Simulation summary

crystal & symmetry & system & method & remark & result & experiment \\
\hline
Sb₂Se₂Te & - & Si substituting for Sb (SiSb) (next to 6 Se) in a sheet, biaxial strain ε∥ = -1.6%, Si doping level 7.14% & LDA & doubtful: the moment doesn't fit the electron count, so bands are partly filled on this k-mesh & theoretical widest band gap in the vicinity of the Fermi level 0.283 eV; theoretical E_LUMO − E_HOMO 0.000 eV & - \\
Ta₂VCo₆Ni₃ & R3m & - & WC & - & total magnetic moment per atom 0.11 μ_B/atom & - \\
Au₃Bi(100) slab & Pmmn & thickness t = 11.6 Å & MS2 & - & work function φ 4.73 eV & - \\
Sn₃PbSe₄ & Pm3̄m & - & PET-OMAD-S (machine-learned potential) & - & cell volume per atom 26.9 Å³/atom & - \\
MnNiSeTe(112̄0) slab & P3m1 & thickness t = 3.9 Å & PBE & doubtful & total magnetic moment per atom 0.77 μ_B/atom & - \\
Cs2HfCl6 & Fm-3m & (110) surface, 10.9 Å film & HSE06@PBE & - & theoretical band gap 5.68 eV & bulk Cs2HfCl6 (Fm-3m): optical gap 5.6 eV (powder, photoluminescence excitation maximum of the intrinsic 375 nm emission) \\
ordered Cd₀.₇₅Hg₀.₂₅Te & Pm & neutral antisite Cd on the Hg sublattice (CdHg), simulation box of 32 atoms & PBEsol & - & theoretical widest band gap in the vicinity of the Fermi level 0.347 eV; theoretical E_LUMO − E_HOMO 0.347 eV & Cd0.75Hg0.25Te (alloy, F-43m): optical gap 1.03 eV (film, electrodeposited, annealed at 300 C, optical absorption) \\
ordered ZnS₀.₇₅Se₀.₂₅ & Pm & - & PBE & - & unit-cell parameter a 6.393 Å; unit-cell edge length b 3.897 Å; unit-cell edge length c 6.750 Å; angle β between the conventional lattice vectors a and c 90.02 degrees & - \\
Mo3SnS8 & P-6m2 & neutral S vacancy (site 1 of 4), 36-atom cell & GFN1-xTB (tight binding) & doubtful: it relaxed to a cell whose proportions differ from the given one's by over 8% & near-Fermi-level density of states (DOS, window half-width ≈ 0.4 eV) 0.097 states/eV per atom & - \\
chalcopyrite AGS(110) slab & I4̄2d & thickness t = 4.1 Å & PBE0@PBE & - & theoretical minimum direct band gap 4.464 eV & bulk AgGaS2 (chalcopyrite, I-42d): band gap 2.55 eV \\
LiIr(112̄0) slab & P6̄m2 & thickness t = 6.6 Å & RPBE & doubtful: it includes the strain energy of another functional's geometry & γ_surf 1.68 J/m² & - \\
MnFeGaBi(100) slab & Pmn2₁ & thickness t = 4.1 Å & PBE & - & near-Fermi-level density of states (DOS, window half-width ≈ 0.2 eV) 0.950 states/eV per atom; spin polarization near the Fermi level -1.32 %; largest on-site spin moment 3.420 μB & - \\
KNaLi₂Se₂ & P4mm & (001) biaxial strain, ε∥ = +1% & PBE & - & unit-cell parameter a 4.409 Å; unit-cell edge length c 7.110 Å & - \\
GeSi₅ & P3m1 & In substituting for Si (InSi) (site 4 of 10), 10% In-doped & HSE06 & - & theoretical E_LUMO − E_HOMO 0.000 eV & - \\
HfTaS₂Se₂ & Pm & 2D sheet, number of layers: 1 & PBE+D3(BJ) & - & cleavage energy Ecl 0.51 J/m² & - \\
C40 NbSi2 & P6222 & (0001) surface, 10.9 Å film & revPBE & doubtful: it includes the strain energy of another functional's geometry & γ_surf 2.13 J/m² & - \\
RbK3Se2Br6Cl6 & R3m & - & PBE+D3 & doubtful: it includes the strain energy of another functional's geometry & energy relative to the composition-weighted average of K₂SeBr₃Cl₃ and Rb₂SeBr₃Cl₃ in their R3̄m forms 0.542 meV per atom & - \\
Cd₃Al₂SnO₈ & Cm & neutral O vacancy (VO) (site 8 of 8), 28-atom cell, μi = μi(pure element) & MACE-MPA-0 (machine-learned potential) & - & formation energy 2.63 eV & - \\
CdZn₃S₂Se₂ & P3m1 & - & MACE-MPA-0+D3(BJ) (machine-learned potential) & - & B0 63 GPa & - \\
CdZn₂Se₃(101̄0) slab & P6₃mc & thickness t = 3.5 Å & PBEsol & - & theoretical band gap 1.92 eV & - \\
ordered HgSe₀.₅Te₀.₅(112̄0) slab & P3m1 & thickness t = 8.9 Å & PBE+D3(BJ) & - & CBM depth below vacuum 4.27 eV & - \\
Bi₂Sb₂TeS₅ & Cm & - & PBE+D3(BJ) & - & me* 0.61 m_0 & - \\
Ge₂ScSbTe₅ & Cm & - & PBEsol & - & unit-cell parameter a 13.24 Å; unit-cell edge length b 5.925 Å; unit-cell edge length c 9.313 Å; density ρ 6.034 g/cm³; average nearest-neighbor distance ⟨dNN⟩ 2.810 Å; angle β between the conventional lattice vectors a and c 134.3 degrees & - \\
Ge₂SbGaTe₅ & P3m1 & neutral antisite Ge on the Sb sublattice (GeSb), 36-atom cell, μi = μi(pure element) & LDA & doubtful: it includes the strain energy of another functional's geometry & formation energy 0.20 eV & - \\
In3P2As & Imm2 & (010) surface, 6.4 Å film & PET-MAD-S 1.6+D3(BJ) (machine-learned potential) & - & γ_surf 0.89 J/m² & - \\
zinc aluminate spinel & Fd3̄m & neutral O vacancy (VO), 28-atom cell, μi = μi(pure element) & PBEsol & - & formation energy 5.89 eV & - \\
molybdenum (Mo) & - & W substitutional (WMo), 1 in every 32 substituted & PET-OMat-S (machine-learned potential) & - & substitution energy E_sub -0.02 eV & - \\
Ge₅Si₇ & Cm & - & PBE+rVV10L & doubtful: it includes the strain energy of another functional's geometry & ΔEf 0.02 eV atom⁻¹ & - \\
GaAlNAs & R3m & S substituting for As (SAs), 1 in every 7 substituted & SevenNet-0 (machine-learned potential) & - & substitution energy E_sub -1.41 eV & - \\
HfZr₃Sn₄S₁₆ & P2/m & - & r2SCAN & - & density ρ 4.185 g/cm³; average nearest-neighbor distance ⟨dNN⟩ 2.557 Å; unit-cell parameter a 7.368 Å; unit-cell edge length b 7.344 Å; unit-cell edge length c 10.56 Å; angle β between the conventional lattice vectors a and c 90.22 degrees & - \\
B₃N₂P & Cm & - & MACE-MPA-0 (machine-learned potential) & doubtful & ΔEf -0.58 eV atom⁻¹ & - \\
BiSbSeTe₂ & C2/m & - & r2SCAN+D4 & doubtful: it includes the strain energy of another functional's geometry & ΔEf -0.27 eV atom⁻¹ & - \\